[DFT (PBEsol)] Ba2F2Fe2OS2 (I4/mmm), -2.4% uniaxial deformation along [001]: net moment = 0.84 μB per atom
[DFT (PBEsol)] InN3Sc2 (P4/mmm), +4.5% strain along the [001] axis, no transverse cell relaxation (remark: doubtful: the gap is so narrow that the bands may be inverted): hole mass (harmonic mean over directions) = 0.492 m_e
[r²SCAN+D3(BJ)-ATM] rock-salt OZn (Fm-3m), +1% equibiaxial strain in (001) (remark: without LO-TO splitting): top optical phonon = 289 cm⁻¹ [observed: unstrained OZn (P63mc): highest zone-centre phonon 551.7 cm⁻¹ (single crystal, 10 K, inelastic neutron scattering)]
[DFT (PBE)] CHf2N (C2), +0.75% equibiaxial strain in (001): lattice constant a = 5.677 Å, lattice constant b = 9.832 Å, lattice constant c = 5.618 Å, density = 12.93 g/cm³, mean distance to the nearest neighbour = 2.293 Å, shortest distance from C to its first shell of neighbours = 2.287 Å
[DFT (PBE)] Ge4TiV (F222), +1.6% uniaxial deformation along [100]: lattice constant a = 5.064 Å, lattice constant b = 8.547 Å, lattice constant c = 8.683 Å, density = 6.882 g/cm³, mean distance to the nearest neighbour = 2.605 Å, shortest distance from Ti to its first shell of neighbours = 2.603 Å
[PET-OMat-S (machine-learned potential)] TmN (Fm-3m): longitudinal speed of sound in a polycrystal = 5.674 km/s, transverse speed of sound in a polycrystal = 3.531 km/s, elastic Debye temperature = 481.5 K
[DFT (PBE)] antifluorite Li2Te (Fm-3m), under 0.5 GPa pressure: volume = 23.2 Å³ per atom [observed: Li2Te (Fm-3m) at ambient pressure: volume 22.93 Å³/atom (diffraction)]
[GW (G0W0 from PBE)] AlN3Sc2 (P-3m1): calculated smallest direct gap = 2.942 eV
[PET-OMat-S (machine-learned potential)] MnS (R-3m), -0.75% biaxial strain in the (0001) plane: highest zone-centre vibration of the computed cell = 279.6 cm⁻¹
[revTPSS] Ti3Fe3Sn2 (P-6m2): net moment = 0.55 μB per atom
[DFT-LDA] Pd2InBi (Pmn21) (remark: doubtful: it includes the strain energy of another functional's geometry): energy of formation = -0.36 eV per atom
[GFN1-xTB (tight binding)] W4S5Se3 (Pm), Pm order with 54% unlike pairs: volume = 17.7 Å³ per atom
[DFT (PBEsol)] O6RuSr2Zr (I4/m): density of states within about 0.2 eV of the Fermi level = 0.272 states/eV per atom, spin polarisation near the Fermi level = -95.21 %, largest spin moment on one atom = 1.394 μB
[MACE-MPA-0+D3(BJ) (machine-learned potential)] As4BaO12Sr (P2/m): shear modulus (Hill average) = 54.81 GPa, Young's modulus (Hill average) = 141.3 GPa, Poisson's ratio (Hill average) = 0.289, longitudinal speed of sound in a polycrystal = 6.091 km/s, transverse speed of sound in a polycrystal = 3.317 km/s, elastic Debye temperature = 465.3 K
[GW (G0W0 from PBEsol)] TiSiO4 (P-421m): calculated band gap = 3.42 eV
[DFT (PBE)] Mo2Ni2W (C2/m): density of states within about 0.2 eV of the Fermi level = 0.683 states/eV per atom
[DFT-LDA] Fe2O5Sr3 (Immm): net moment = 0.50 μB per atom
[HSE06 hybrid DFT] AlGaInSb3 (P3m1): calculated smallest direct gap = 0.174 eV
[PET-OMat-S+D3(BJ) (machine-learned potential)] As4Ga5P (Cm): bulk modulus = 68 GPa
[DFT (PBE)] Ge9Si (R3m): elastic constant C44 = 41.72 GPa, Poisson's ratio (Hill average) = 0.199, Vickers hardness (empirical estimate) = 6.793 GPa, longitudinal speed of sound in a polycrystal = 5.010 km/s, transverse speed of sound in a polycrystal = 3.071 km/s, elastic Debye temperature = 351.2 K
[HSE06@PBE] SeSr (Fm-3m): calculated band gap = 3.01 eV [observed: band gap 3.81 eV (NaCl structure, 2 K, indirect, X-Gamma)]
[AM05] TaNb6N7 (R-3m): calculated band gap = 0.00 eV
[DFT (PBEsol)] Sc2InAl2N5 (R-3m), +1.5% biaxial strain in the (0001) plane: volume = 10.6 Å³ per atom
[DFT-LDA] SeTe4Zn5 (Imm2): hole mass (harmonic mean over directions) = 0.198 m_e